{"formula": "monoclinic MoMnO4", "sg": "C2/c", "xc": "HISS", "remark": "not the ground state", "highest spin moment of any atom [μ_B]": 4.357}
{"formula": "RbMnGeO4", "sg": "Pna21", "xc": "PBE+U", "formation enthalpy [eV per atom]": -2.03}
{"formula": "monoclinic CdAg2Cl4", "sg": "C2/m", "xc": "r²SCAN", "average volume per atom [Å3/atom]": 24.3}
{"formula": "cubic Bi2SnHg", "sg": "Fm-3m", "case": "in the unit cell of CdSnBi2", "xc": "HLE17", "electronic DOS in a window of about ±0.2 eV centered on the Fermi energy [states/eV per atom]": 0.670, "⟨vF⟩ [10⁵ m/s]": 7.872}
{"formula": "RhNi3Cu4", "sg": "I4/mmm", "case": "at 20 GPa", "xc": "GGA-PBEsol", "average volume per atom [Å3/atom]": 10.4}
{"formula": "hexagonal TiPbTeO6", "sg": "P-6c2", "xc": "MACE-MPA-0 (machine-learned potential)", "frequency of the lowest Γ-point optical mode (negative values denote imaginary frequencies) [1/cm]": 50.35}
{"formula": "monoclinic Ni3Nb", "sg": "P21/m", "experiment": "Ni3Nb (Pmmn): volume 12.32 Å³/atom (diffraction)", "xc": "r²SCAN", "average volume per atom [Å3/atom]": 12.0}
{"formula": "rhombohedral AgCN", "sg": "R3m", "case": "-1% (11-20) biaxial strain", "xc": "TPSSh", "calculated band gap Eg [eV]": 4.18}
{"formula": "GaInSSe", "case": "2D form, biaxial strain ε∥ = +0.75%", "xc": "GGA-PBEsol", "electron effective mass m* [m_e]": 0.30}
{"formula": "monoclinic Ta2O5", "sg": "C2/m", "experiment": "Ta2O5 (Amm2): band gap 4.0 eV (powder, diffuse reflectance)", "xc": "r²SCAN", "remark": "doubtful: it relaxed to a cell whose proportions differ from the given one's by over 8%", "calculated Eg (direct) [eV]": 3.756}
{"formula": "monoclinic Al2InAs3", "sg": "Cc", "xc": "r²SCAN", "reciprocal of the direction-averaged inverse hole effective mass [m_e]": 0.219, "median of the optical transition energies [eV]": 4.522}
{"formula": "MnP-type PdSi", "case": "at 4.5 GPa", "xc": "r²SCAN", "distance from palladium to the furthest atom in its first coordination sphere [Å]": 2.879, "volume strain εV [%]": -2.553}
{"formula": "orthorhombic GeZrF6", "sg": "Cmme", "xc": "DFT-LDA", "remark": "doubtful", "electron effective mass m* [m_e]": 7.70}
{"formula": "tetragonal Zn2AuBaGe", "sg": "I4mm", "xc": "GGA-PBEsol", "average volume per atom [Å3/atom]": 21.3}
{"formula": "cubic Cu3AsSe4", "sg": "P-43m", "experiment": "Cu3AsSe4 (I-42m): formation enthalpy -150 kJ/mol (at 298 K, by electromotive force measurements)", "xc": "MS2", "remark": "doubtful: it includes the strain energy of another functional's geometry", "formation enthalpy [eV per atom]": -0.07}
{"formula": "1T-NbSe2", "sg": "P-3m1", "case": "+4.5% [0001]/[11-20] shear strain", "xc": "r2SCAN+D3(BJ)", "average nearest-neighbour interatomic distance [Å]": 2.593, "shortest Nb–neighbor distance in the first coordination shell [Å]": 2.593, "distance from niobium to the furthest atom in its first coordination sphere [Å]": 2.600}
{"formula": "Nb2WS2Se4", "sg": "P3m1", "xc": "GFN1-xTB (tight binding)", "average volume per atom [Å3/atom]": 17.8}
{"formula": "orthorhombic In3Se", "sg": "Imm2", "xc": "DFT-LDA", "electronic DOS in a window of about ±0.2 eV centered on the Fermi energy [states/eV per atom]": 0.331, "⟨vF⟩ [10⁵ m/s]": 8.700}
{"formula": "cubic AuPt4Tb", "sg": "F-43m", "xc": "GGA-PBEsol", "average volume per atom [Å3/atom]": 17.3}
{"formula": "Rb4NiMn2O6", "sg": "C2/m", "xc": "PBE+U", "formation enthalpy [eV per atom]": -1.66}
{"formula": "TiSn3S7Se", "sg": "R3m", "case": "-2% uniaxial strain along [0001]", "xc": "LAK", "calculated Eg (direct) [eV]": 1.034}
{"formula": "rhombohedral ZnPb4S2Se3", "sg": "R-3m", "xc": "GGA-PBEsol", "formation enthalpy [eV per atom]": -0.50}
{"formula": "monoclinic Al5NbTi6", "sg": "P2/m", "xc": "WC", "remark": "doubtful: it includes the strain energy of another functional's geometry", "formation enthalpy [eV per atom]": -0.35}
{"formula": "cubic GaAl3Ru4Mn4Nb4", "sg": "P-43m", "xc": "r²SCAN", "average volume per atom [Å3/atom]": 14.1}